Sr2SnS4 (Ama2)
functional: r2SCAN+rVV10
remark: without LO-TO splitting
highest optical phonon frequency at Γ: 366 cm-1

scheelite-type CaMoO4 (I4_1/a)
functional: r²SCAN
remark: without LO-TO splitting
highest optical phonon frequency at Γ: 895 cm-1
experiment: highest zone-centre phonon 880 cm⁻¹ (scheelite, powder, Raman)

CrB-type NbB
functional: r²SCAN
remark: without LO-TO splitting
highest optical phonon frequency at Γ: 603 cm-1

Ca6Te5 (C2/m)
functional: r2SCAN+rVV10
remark: without LO-TO splitting
highest optical phonon frequency at Γ: 221 cm-1

RuGa3 (P4_2/mnm)
functional: r²SCAN
remark: without LO-TO splitting
highest optical phonon frequency at Γ: 315 cm-1

orthorhombic SrPbO3 (Pnma)
functional: r²SCAN
remark: without LO-TO splitting
highest optical phonon frequency at Γ: 598 cm-1

CuScF5 (C2/c)
functional: r²SCAN
remark: without LO-TO splitting
highest optical phonon frequency at Γ: 599 cm-1

La3B2N4 (Immm)
functional: r²SCAN
remark: without LO-TO splitting
highest optical phonon frequency at Γ: 1053 cm-1

BaSrNiF6 (P-31c)
functional: r2SCAN+U
remark: has imaginary modes; without LO-TO splitting
highest optical phonon frequency at Γ: 436 cm-1

CaLa2S2F4 (I4/mmm)
functional: r²SCAN
remark: without LO-TO splitting
highest optical phonon frequency at Γ: 401 cm-1

Mg2VSbO6 (R3)
functional: r²SCAN
remark: without LO-TO splitting
highest optical phonon frequency at Γ: 689 cm-1

Sr2RuIrO6 (R-3)
functional: PBEsol+U
remark: without LO-TO splitting
highest optical phonon frequency at Γ: 662 cm-1

BaSe3 (Pc)
functional: r2SCAN+rVV10
remark: without LO-TO splitting
highest optical phonon frequency at Γ: 258 cm-1

Li2FeBr4 (Cmmm)
functional: r2SCAN+U
remark: without LO-TO splitting
highest optical phonon frequency at Γ: 311 cm-1

ordered In0.5Ga0.5O (R-3m)
functional: r²SCAN
remark: without LO-TO splitting
highest optical phonon frequency at Γ: 640 cm-1

Tl3AsO4 (P6_3)
functional: r²SCAN
remark: without LO-TO splitting
highest optical phonon frequency at Γ: 797 cm-1

Sr6Mg23 (Fm-3m)
functional: r²SCAN
remark: without LO-TO splitting
highest optical phonon frequency at Γ: 271 cm-1

SrAl2As2 (R-3m)
functional: r2SCAN+rVV10
remark: without LO-TO splitting
highest optical phonon frequency at Γ: 430 cm-1

Na2PtC2 (P-3m1)
functional: r²SCAN
remark: without LO-TO splitting
highest optical phonon frequency at Γ: 1862 cm-1
experiment: highest zone-centre phonon 1845 cm⁻¹ (powder, Raman)

In2BP3O12 (P63/m)
functional: r²SCAN
remark: without LO-TO splitting
highest optical phonon frequency at Γ: 1390 cm-1

Gd4Zr3O12 (P-1)
functional: r²SCAN
remark: without LO-TO splitting
highest optical phonon frequency at Γ: 708 cm-1

Mg4P6N12Te (I-43m)
functional: r²SCAN
remark: without LO-TO splitting
highest optical phonon frequency at Γ: 1177 cm-1

C22H24CuN4O4 (P-1)
functional: r2SCAN+rVV10
remark: without LO-TO splitting
highest optical phonon frequency at Γ: 3251 cm-1

Cu2HgGeSe3S (Cm)
functional: r²SCAN
remark: without LO-TO splitting
highest optical phonon frequency at Γ: 336 cm-1

CrSbF4 (Pmn2_1)
functional: r2SCAN+U
remark: without LO-TO splitting
highest optical phonon frequency at Γ: 566 cm-1

BaCoRuO6 (P312)
functional: r2SCAN+U
remark: without LO-TO splitting
highest optical phonon frequency at Γ: 725 cm-1

C2H3CuO2 (P2_1/m)
functional: r2SCAN+rVV10
remark: has imaginary modes; without LO-TO splitting
highest optical phonon frequency at Γ: 3173 cm-1

Nb-1212 (Sr2GdCu2NbO8) (I4/mcm)
functional: r²SCAN
remark: has imaginary modes; without LO-TO splitting
highest optical phonon frequency at Γ: 857 cm-1

SrIn4 (I4/mmm)
functional: r²SCAN
remark: has imaginary modes; without LO-TO splitting
highest optical phonon frequency at Γ: 178 cm-1

Pb2B2O5 (P1)
functional: r²SCAN
remark: without LO-TO splitting
highest optical phonon frequency at Γ: 1336 cm-1

YbCdPb (P-62m)
functional: r²SCAN
remark: without LO-TO splitting
highest optical phonon frequency at Γ: 122 cm-1

KCaAs (P4/nmm)
functional: r2SCAN+rVV10
remark: has imaginary modes; without LO-TO splitting
highest optical phonon frequency at Γ: 234 cm-1